DFT results

crystal; space group; case; method; remark; result; expt.
Fe4Co3Pd; Im-3m; -1.5% [111] uniaxial strain; LDA; -; volume 11.2 Å³ per atom; -
YAlIn2N4; Pmm2; -; mBJ; -; electron effective mass 0.17 electron masses; -
TiSnS2Se2; -; ultrathin sheet, +1.5% equibiaxial in-plane strain; PBE; -; work function 6.03 eV; -
Sn4Ge9Si3; P3m1; -; PBE; doubtful: it includes the strain energy of another functional's geometry; formation energy 0.11 eV per atom; -
Pd4Se; P-42_1c; +0.5% (001) biaxial strain; PBEsol; -; volume 15.4 Å³ per atom; -
PbFe2SnO6; R3; -1.6% uniaxial strain along [0001]; PBEsol; -; mean transverse strain 0.381 %; -
Ta3VO10; Cm; -; PBE; doubtful; hole mass (harmonic mean over directions) 2.423 m_e; -
layered LiNbO2; -; -2% (11-20) biaxial strain; GW (G0W0 from PBE); -; theoretical smallest direct gap 2.249 eV; -
β-Si3N4; -; initial space group P63/m; PBE+D3; -; mean electronic relative permittivity 4.250; electronic permittivity = 4
In2Al5As7; I-4m2; +3% (110) biaxial strain; PBEsol; -; strain normal to the (110) plane -3.216 %; -
rock salt CdTe; Fm-3m; +1% (001) biaxial strain; PBE; -; volume 29.1 Å³ per atom; unstrained CdTe (F-43m): volume = 34.01 Å³/atom (diffraction)
CaGa4O7; C2/c; -2% (001) biaxial strain; HSE06@PBE; -; theoretical smallest direct gap 4.312 eV; -